vdW-DF-cx gives Na5CoSO2 (P4/mmm, tetragonal) (-1.5% biaxial strain in the (001) plane) a highest spin moment of any atom of 1.702 μ_B.
r²SCAN predicts that CsMnI3 (P63/mmc, hexagonal) (-2.4% biaxial strain in the (0001) plane) has a highest spin moment of any atom of 4.452 μ_B, an E(ε) − E(0) of 5.253 meV atom⁻¹ and a mean in-plane stress (negative in compression) of -0.894 GPa. In experiments on unstrained CsMnI3 (P63/mmc), the ordered moment is 3.7 μB (for Mn, at a low temperature, by neutron scattering).
r²SCAN gives TlFeNbO4 (P4322, tetragonal) a highest spin moment of any atom of 3.670 μ_B.
PBE gives MnZnGe (P21/m, monoclinic) a highest spin moment of any atom of 2.580 μ_B.
r²SCAN predicts that NaCoInF6 (P321) has a highest spin moment of any atom of 2.780 μ_B.
HSE06 predicts that MnSe (R-3m, rhombohedral) (+2% biaxial strain in the (0001) plane) has a highest spin moment of any atom of 4.477 μ_B.
rSCAN predicts that CuGe2Sn3O6 (P4mm) has a highest spin moment of any atom of 0.105 μ_B.
PBEsol gives YErV2O8 (I-4, tetragonal) (+3% biaxial strain in the (001) plane) a highest spin moment of any atom of 2.859 μ_B, an E(ε) − E(0) of 16.05 meV atom⁻¹ and a mean in-plane stress (negative in compression) of 7.239 GPa.
r²SCAN gives SrMn2Ta2O9 (Cmc21, orthorhombic) a highest spin moment of any atom of 3.800 μ_B.
r²SCAN gives RbCuVO4 (P31c) a highest spin moment of any atom of 0.640 μ_B.
r²SCAN predicts that CsRb2V3O6 (P1, triclinic) has a highest spin moment of any atom of 1.730 μ_B.
optB86b-vdW+U predicts that Li2MnN2 (P-3m1) (-1.5% uniaxial strain along [1-100]) has a highest spin moment of any atom of 3.264 μ_B.